First-principles data

With LDA, we obtain for ordered Al$_{0.5}$Ga$_{0.5}$N in #156 a cell volume per atom of 10.7 Å³/atom.

Calculations on CNa$_2$O$_3$ in #12 with MACE-MPA-0 (machine-learned potential) yield a cell volume per atom of 12.2 Å³/atom. Measurements on it find a volume of 11.56 Å³/atom (295 K, diffraction).

Calculations on O$_4$TiW in #119 with PET-MAD-S 1.6 (machine-learned potential) yield a cell volume per atom of 11.1 Å³/atom.

Calculations on MoO$_3$ in #63 (+1% biaxial strain in the (010) plane) with rev-vdW-DF2 yield a cell volume per atom of 12.8 Å³/atom. As measured, unstrained MoO3 (Pnma) has a volume of 12.69 Å³/atom (diffraction).

With r2SCAN, we obtain for InN in #205 a cell volume per atom of 14.5 Å³/atom. In the lab, InN (P63mc) shows a volume of 15.39 Å³/atom (diffraction).

Calculations on AgLa$_5$Pb$_3$ in #193 (+1.6% biaxial strain in the (10-10) plane) with MACE-MPA-0 (machine-learned potential) yield a cell volume per atom of 33.3 Å³/atom.

With PBEsol, we obtain for BScN2 in P-4m2 a cell volume per atom of 9.5 Å³/atom.

With MEAM (force field), we obtain for MnFeCo3Ni3 in P4mm (+2% uniaxial strain along [110]) a cell volume per atom of 11.3 Å³/atom.

With PBE, we obtain for C$_2$NbZr in #166 (+1.5% uniaxial strain along [0001]) a cell volume per atom of 12.1 Å³/atom.

Calculations on B2 MgLu in Pm-3m with PBEsol yield a cell volume per atom of 24.9 Å³/atom. In experiments on MgLu (Pm-3m), the volume is 25.89 Å³/atom (diffraction).

With PBEsol, we obtain for ZrNiAl-type AlPdY a cell volume per atom of 19.4 Å³/atom.

Calculations on Mg2SiGeO6 in Cm with PBEsol yield a cell volume per atom of 9.7 Å³/atom.

With PBE, we obtain for HfO$_8$Sn$_2$Ti in #156 a cell volume per atom of 28.6 Å³/atom.

Calculations on C$_2$HfSi in #160 with PET-OMat-S (machine-learned potential) yield a cell volume per atom of 13.3 Å³/atom.

With Stillinger-Weber (force field), we obtain for CdHgZn2S4 in P3m1 (P3m1 order with 30% unlike pairs) a cell volume per atom of 22.2 Å³/atom.

With SevenNet-l3i5 (machine-learned potential), we obtain for Bi$_2$Ge$_2$Te$_5$ in #8 (-1% uniaxial strain along [010]) a cell volume per atom of 33.4 Å³/atom.

Calculations on O$_2$Si in #141 (at 1.5 GPa) with PBE yield a cell volume per atom of 8.8 Å³/atom. As measured, O2Si (P3221) at ambient pressure has a volume of 12.56 Å³/atom (diffraction).

With r2SCAN+rVV10, we obtain for Ag$_4$In in #187 a cell volume per atom of 18.2 Å³/atom.

Calculations on Ba2SnTiO6 in Fm-3m (-1% uniaxial strain along [110]) with PBEsol yield a cell volume per atom of 13.3 Å³/atom.

With SevenNet-l3i5 (machine-learned potential), we obtain for Hg2TiMnO6 in P4/mmm a cell volume per atom of 11.8 Å³/atom.

With PBEsol, we obtain for rock-salt LaSe in Fm-3m a cell volume per atom of 27.3 Å³/atom. Experiment gives LaSe (Fm-3m) a volume of 27.60 Å³/atom (diffraction).

With PET-MAD-S 1.6 (machine-learned potential), we obtain for WNb in Pm-3m a cell volume per atom of 17.0 Å³/atom.

Calculations on MnP-type GeRh with PET-OMAD-S (machine-learned potential) yield a cell volume per atom of 14.8 Å³/atom. When it is measured, the volume is 15.01 Å³/atom (diffraction).

With PBE, we obtain for AgCu5Sn2 in Pm (+1.6% uniaxial strain along [001]) a cell volume per atom of 15.6 Å³/atom.